At the sX-LDA level, the (100) surface plane of Br$_5$InNa$_4$ (space group I4/m, tetragonal) (19.2 Å film) shows an electron affinity of 2.13 eV.
According to SevenNet-0 (machine-learned potential), GaNiTi (space group P$\bar{6}$2m, hexagonal) has a mean atomic volume of 14.0 Å³ per atom. Measurements on GaNiTi (P-62m) find a volume of 14.08 Å³/atom (diffraction).
At the GGA-PBEsol level, the (110) surface plane of MgPb$_4$Se$_5$ (space group C2/m, monoclinic) (12.0 Å film) shows an IP of 4.70 eV.
According to HSE06, the (100) surface plane of AgMnO$_2$ (space group C2/m, monoclinic) (10.7 Å film) (remark: not the ground state) has a specific surface energy of 0.27 J m-2.
At the r2SCAN+D3(BJ) level, ordered TiCl$_{1.5}$I$_{1.5}$ (space group P$\bar{6}$2m, hexagonal) shows a cell length a of 6.961 angstrom and a length of lattice vector c of 6.057 angstrom.
According to GGA-PBEsol, the Zn$_{\mathrm{Co}}^{×}$ defect in CoZnZr$_2$ (space group P4/mmm, tetragonal) (32-atom cell) has a DOS within ~0.4 eV of E$_F$ of 0.752 states/eV per atom, a spin polarization around the Fermi energy of 3.30 %, a total spin magnetic moment of the cell of 1.398 Bohr magnetons and a largest local magnetic moment (spin contribution) of 0.983 Bohr magnetons.
At the r2SCAN+D3(BJ)-ATM level, the V$_{\mathrm{Ga}}^{×}$ defect in CuGaO$_4$Pd (space group Imma, orthorhombic) (28-atom cell) shows a total spin magnetic moment of the cell of 3 Bohr magnetons and a largest local magnetic moment (spin contribution) of 0.536 Bohr magnetons.
According to r²SCAN, D024 Pt$_3$Zr (space group P6$_3$/mmc, hexagonal) has a mean atomic volume of 16.3 Å³ per atom. In experiments on Pt3Zr (Pm-3m), the volume is 15.88 Å³/atom (diffraction).